1. P (space group Amm2): r²SCAN+rVV10 m_h* (∥ b) 0.43 m_0, c-axis hole mass m_h,c 0.87 m_0, hole effective mass along the a axis 2.5 m_0; vs lab value: P (black phosphorus, Cmce): hole mass = 0.436 m_e (single crystal, cyclotron mass, field perpendicular to ab plane, 10.4 meV, cyclotron resonance), hole mass = 0.076 m_e (single crystal, along c, far-infrared cyclotron resonance)
2. BaNb2F12 (barium niobium fluoride) (space group P1): DFT (r2SCAN) C11 25.6 GPa, C12 14.8 GPa, C13 13.4 GPa, C22 26.0 GPa, C23 17.2 GPa, C33 48.7 GPa
3. Ba3Ir(CN)3 (space group P63/m): DFT (r2SCAN) hole effective mass m_h* in the (001) plane 3.4 m_0, c-axis hole mass m_h,c 0.86 m_0
4. Ti2CBi (space group P63/mmc): DFT (r2SCAN) reflectance (λ = 450 nm) 44 %, reflectance (λ = 550 nm) 50 %, reflectance (λ = 633 nm) 56 %, reflectance (λ = 650 nm) 56 %
5. Mg2HfAu3 (space group P4/mmm): DFT (r2SCAN) formation energy -0.57 eV/atom
6. Tl2LaPuSe4 (thallium lanthanum plutonium selenide) (space group P2/m): r²SCAN+rVV10 d_NN(Pu–Se) 2.94 Å, d_NN(La–Se) 3.00 Å, d_NN(Tl–Se) 3.30 Å
7. Y(OH)2F (space group P21/m): DFT (r2SCAN) m_h* (∥ b) 1.3 m_0, effective mass of holes at 18° to the ab-plane normal 3.1 m_0, hole effective mass at 18° from the a axis 6.5 m_0
8. VGe2 (vanadium germanide) (space group I4/mcm): DFT (r2SCAN) ε_2^inter(0.5 eV) 44, ε_2^inter(0.75 eV) 48, ε_2^inter(1 eV) 48, ε_2^inter(1.25 eV) 32, ε_2^inter(1.5 eV) 26, ε_2^inter(2 eV) 28
9. BiInSbO6 (space group P42nm): DFT (r2SCAN) CIELAB lightness L* 48, a* -1, CIELAB b* (+ yellow, − blue) 7, chroma (C*_ab) 7
10. Sr2Fe2O5 (strontium iron oxide) (space group Fmmm): r²SCAN+U mean atomic volume 13.7 Å³/atom; vs lab value: Sr2Fe2O5 (Ima2): volume = 13.57 Å³/atom (diffraction)
11. Sc3Mg4Pd4 (space group Immm): DFT (r2SCAN) spectral position of the reflectivity minimum 410 nm, dip reflectivity R_dip 38 %
12. intermetallic BaAg5In2 (space group Immm): DFT (r2SCAN) reflectance (λ = 450 nm) 67 %, reflectance (λ = 550 nm) 77 %, reflectance (λ = 633 nm) 79 %, reflectance (λ = 650 nm) 78 %
13. Li2CuAs (lithium copper arsenide) (space group P63/mmc): DFT (r2SCAN) average Bader volume of Li 3.6 Å³, average Bader volume of Cu 19.1 Å³, average Bader volume of As 32.9 Å³
14. intermetallic Mg3Ti2Al18 (space group Fd-3m): DFT (r2SCAN) spectral position of the reflectivity minimum 610 nm, dip reflectivity R_dip 68 %
15. Cs2PdBr4 (cesium palladium bromide) (space group P4/mmm): r²SCAN+rVV10 mean atomic volume 40.7 Å³/atom
16. Rb3K2TlF6 (rubidium potassium thallium fluoride) (space group C2/m): r²SCAN shifted to the HSE06 gap RI at 589 nm (28° from the c axis) 1.55, refractive index for 589 nm light polarised at an angle of 14° to the a-axis 1.55, index of refraction for b-polarized light (589 nm) 1.56
17. intermetallic V2MnCo9 (space group P4/mmm): DFT (r2SCAN) plasma energy 3.75 eV, v_F,rms 2.64 ×10⁵ m/s, ρλ 10.7 ×10⁻¹⁶ Ω m², lowest Drude plasma frequency 2.87 eV, plasma frequency along the direction where it is highest 4.12 eV, ρ × λ (best axis) 8.64 ×10⁻¹⁶ Ω m²
18. intermetallic Ti4MnCo3 (space group P4/mmm): DFT (r2SCAN) average Bader volume of Ti 9.8 Å³, average Bader volume of Mn 16.2 Å³, average Bader volume of Co 16.7 Å³
19. ScPuCl5 (scandium plutonium chloride) (space group C2/c): r²SCAN+rVV10 magnetization 0.38 T
20. TbTmGeCl2 (space group P3m1): r²SCAN+rVV10 (remark: 4f levels left out) energy above the convex hull 0.0 meV per atom, volumetric mass density 6.10 g/cc
21. C14H20N2S2 (space group P-1): r²SCAN+rVV10 number of electrons in occupied 2p states per C atom 2.9, occupied C 2p band center relative to the valence band maximum -5.05 eV, number of electrons in occupied 1s states per H atom 0.7, occupied H 1s band center relative to the valence band maximum -5.45 eV, number of electrons in occupied 2p states per N atom 3.2, occupied N 2p band center relative to the valence band maximum -4.81 eV
22. CrMnBeAl (space group F-43m): DFT (r2SCAN) formation energy -0.15 eV/atom
23. intermetallic Sr3IrCu (space group Pmmn): DFT (r2SCAN) number of electrons in occupied 5d states per Ir atom 8.8, centroid of the occupied Ir 5d PDOS (E_F = 0) -1.71 eV, number of electrons in occupied 3d states per Cu atom 9.9, centroid of the occupied Cu 3d PDOS (E_F = 0) -2.77 eV
24. AgNiS4 (silver nickel sulfide) (space group P2/c): DFT (r2SCAN) bulk resistivity times mean free path along the axis where the product is largest 37.5 ×10⁻¹⁶ Ω m²